Simulation summary

Task: estimate the DFT-PBE result for a (11-20)-oriented surface of lithium gallium selenide (LiGaSe₂) (No. 160) (t_film = 10.1 Å).
Answer: surface energy σ 0.2 J/m2

Q: What does DFT (LDA) give for a neutral In vacancy in ordered InGa₀.₅Al₀.₅O₃ (No. 187) (30-atom supercell, referenced to the pure elements) (remark: doubtful: it includes the strain energy of another functional's geometry)?
A: The E_f is 9.3 eV.

Q: What does PET-MAD-S 1.6 (machine-learned potential) give for the Re₂AlB₂ (110) surface (No. 65) (t_film = 11.7 Å)?
A: The surface energy σ is 2.9 J/m2.

Q: What does DFT (LDA) give for the (11-20) surface of AlBAsSb (R3m) (3.9 Å film) (remark: doubtful: it includes the strain energy of another functional's geometry)?
A: The surface energy σ is 0.3 J/m2.

Q: What does DFT (LDA) give for MgCdZn₄O₆ (No. 8)?
A: The electron band mass is 0.16 m0.

Task: estimate the PET-OMat-S (machine-learned potential) result for the PdNiSi₂ (001) surface (No. 4) (t_film = 4.6 Å).
Answer: surface energy σ 0.6 J/m2

Q: What does optB88-vdW give for a neutral Ti vacancy in HfTiVN₃ (No. 156) (24-atom supercell, referenced to the pure elements) (remark: doubtful: it includes the strain energy of another functional's geometry)?
A: The E_f is 2.9 eV.

Task: estimate the PBE+D3(BJ) result for P substituting for Se (site 3 of 4) in InGaSe2 (P3m1) (25% P).
Answer: a-axis length 3.908 Å, length of lattice vector c 15.53 Å, doped-site bond distance d_avg, averaged over the 3 nearest neighbours 2.336 Å and per-atom volume change ΔV/V0 -4.100 %

Task: estimate the DFT-r2SCAN result for a neutral Sb vacancy (site 2 of 2) in In₂Ga₄P₃Sb₃ (No. 25) (24-atom supercell, referenced to the pure elements).
Answer: E_f 2.2 eV

Task: estimate the DFT-PBE result for a (11-20)-oriented surface of rhodium germanide (RhGe) (No. 186) (t_film = 7.4 Å).
Answer: mean nearest-neighbor separation 2.384 Å, vertical distance between the film's topmost and bottommost nuclei 5.389 Å and separation of the closest pair of atoms 2.363 Å

Task: estimate the DFT-PBEsol result for the rutile-type palladium(II) fluoride (100) surface (t_film = 9.6 Å).
Answer: density of electronic states g(E) within roughly 0.2 eV on either side of the Fermi level 0.767 states/eV per atom

Q: What does DFT-r2SCAN give for a 2D sheet of Mo₃S₄Se₂ (No. 8) (2-layer) (remark: doubtful)?
A: The ionization potential (IP) is 4.9 eV.

Measurements on GaSb (F-43m) find a band gap of 0.67 eV (298 K).
Q: What does DFT-PBE give for zinc-blende GaSb (F-43m) (remark: doubtful: the gap is so narrow that the bands may be crossed or inverted)?
A: The computed Eg (direct) is 0.096 eV.

Q: What does WC give for Hf₂TiS₆ (No. 12) (remark: doubtful: it includes the strain energy of another functional's geometry)?
A: The ΔHf is -1.5 eV per atom.

Q: What does DFT-r2SCAN give for Li substituting for Mg (10-fold site) in Mg4AlSb (R-3m) (1 in 16) (remark: doubtful: it includes the strain energy of another functional's geometry)?
A: The substitution energy is -0.2 eV.

Q: What does PET-OMAD-S (machine-learned potential) give for the HfNbCN (11-20) surface (No. 160) (t_film = 8.0 Å)?
A: The surface energy σ is 3.1 J/m2.

Q: What does DFT-PBE give for a neutral C vacancy (site 3 of 3) in TiWTaC₃ (No. 44) (30 atoms/cell)?
A: The density of electronic states g(E) within roughly 0.4 eV on either side of the Fermi level is 0.359 states/eV per atom.

Task: estimate the HSE06@PBE result for ordered CdI₁.₅Cl₀.₅ (No. 166).
Answer: computed Eg (direct) 2.788 eV

Measurements on bulk TiO2 (anatase, I41/amd) find a smallest direct gap of 3.5 eV.
Task: estimate the r2SCAN+rVV10 result for a (110)-oriented surface of anatase (titanium dioxide) (t_film = 12.0 Å).
Answer: computed Eg (direct) 2.648 eV

Q: What does revPBE give for the Si₃GeSn₂ (100) surface (No. 44) (d_slab = 8.2 Å, hydrogen termination) (remark: doubtful: it includes the strain energy of another functional's geometry)?
A: The surface formation energy with respect to the bulk and H₂ molecules is 0.236 J/m2.

Q: What does DFT-PBEsol give for the ScInO₃ (11-20) surface (No. 161) (t_film = 8.1 Å)?
A: The computed Eg is 2.1 eV.

Q: What does DFT (LDA) give for the alpha-cesium bifluoride (100) surface (No. 140) (t_film = 6.1 Å)?
A: The computed Eg (direct) is 6.769 eV.

Q: What does DFT-PBE give for Ni₃Al₂Sb₂ (No. 8) (remark: without LO-TO splitting)?
A: The maximum zone-center phonon frequency (no LO-TO splitting) is 294 cm^-1.

Task: estimate the PBEsol+D3(BJ)-ATM result for ZnHg3Te4 (P-43m).
Answer: formation energy referenced to the F-43m phases of HgTe and ZnTe 7.733 meV per atom

Q: What does DFT-PBEsol give for the InGaAsBi (11-20) surface (No. 160) (t_film = 8.8 Å)?
A: The mean nearest-neighbor separation is 2.561 Å, the vertical distance between the film's topmost and bottommost nuclei is 7.443 Å and the separation of the closest pair of atoms is 2.424 Å.

Task: estimate the DFT-PBE result for the (010) surface of Cd4SSe3 (Cm) (10.8 Å film).
Answer: surface energy σ 0.2 J/m2

In the lab, Sr3PbO (Pm-3m) shows a volume of 27.32 Å³/atom (diffraction).
Q: What does DFT-PBE give for antiperovskite Sr₃PbO (No. 221)?
A: The atomic volume is 28 Å3/atom.

Task: estimate the r2SCAN+rVV10 result for a sheet of MoSeTe (Cm) (1 layer).
Answer: mean nearest-neighbor separation 2.601 Å, thickness excluding van der Waals radii 3.460 Å and a-axis length 3.424 Å

Experimentally, Li2MgTl (Fm-3m) has a volume of 19.68 Å³/atom (diffraction).
Q: What does PET-MAD-S 1.6 (machine-learned potential) give for Li₂MgTl (No. 225)?
A: The atomic volume is 19 Å3/atom.

Task: estimate the mBJ result for In substituting for Ge (site 2 of 2) in Ge5SiN8 (I-4) (1 in 10).
Answer: M_tot per cell 1 μB and highest spin moment of any atom 0.551 μB

Q: What does SevenNet-l3i5 (machine-learned potential) give for Mg3ZnSi4N8 (R-3m)?
A: The Debye temperature from elastic constants is 848.0 K.

Q: What does DFT-PBEsol give for W2MoS6O3 (Cmmm)?
A: The atomic volume is 23 Å3/atom.